Formula; Space group; Case; Functional; Remark; Result; observed
LaPdSn; P-62m; (10-10) surface, 19.7 Å film; DFT (PBEsol); -; calculated band gap 0.00 eV; -
tetragonal SrIrGe3; I4mm; neutral iridium vacancy, supercell of 25 atoms; DFT (r2SCAN); -; "mean outward displacement of first-shell atoms from the defect site 0.040 Å; largest displacement of a host atom 0.179 Å"; -
monoclinic MgCd2Te3; Cc; (010)-oriented surface, 13.7 Å thick layer; DFT (PBEsol); -; E_vac − E_CBM 3.83 eV; -
rhombohedral CdAt2; R-3m; nanosheet, 4-layer; HSE06+D3; -; calculated band gap 2.34 eV; -
monoclinic HgZn5Se3Te3; Cm; neutral selenium vacancy (next to 2 Hg and 2 Zn), supercell of 36 atoms; DFT (r2SCAN); -; "mean outward displacement of first-shell atoms from the defect site -0.150 Å; largest displacement of a host atom 0.855 Å"; -
InAlN2; P3m1; neutral N vacancy (next to 3 Al and 1 In), 36-atom cell; DFT (PBEsol); doubtful; "net spin magnetic moment per cell 0.389 μB; maximum local spin moment 0.011 μB"; -
Ta2VC2; -; slab model of the (11-20) surface, ~9 Å thick, indexed on the ordered crystal's axes, outermost Ta replaced by Hf; hybrid DFT (HSE06); -; calculated band gap 0.00 eV; -
rhombohedral PbZrO3; R-3c; -; DFT (r2SCAN); -; mean atomic volume 14.2 A^3/atom; PbZrO3 (Pbam): volume 14.27 Å³/atom (100 K, diffraction)
monoclinic ZnIn5Ga4; C2/m; -; SG4; doubtful: it includes the strain energy of another functional's geometry; formation energy 0.04 eV atom⁻¹; -
rhombohedral Hf6ZrCN6; R3m; neutral nitrogen vacancy (site 3 of 6), supercell of 56 atoms; rev-vdW-DF2; -; mean density of states in a window of roughly ±0.4 eV centred on EF 0.293 states/eV per atom; -
GaTeSiAs; P3m1; -; rev-vdW-DF2; -; "single-crystal elastic constant C33 20.84 GPa; single-crystal elastic constant C44 11.62 GPa; Poisson's ratio νH in the Hill approximation 0.234"; -
MgAg2GeS4; Pmn21; Sb substituting for Ge, 1 in 4; r2SCAN0; -; "calculated HOMO-LUMO energy gap ΔEHL 1.711 eV; net spin magnetic moment per cell 1 μB; maximum local spin moment 0.225 μB"; -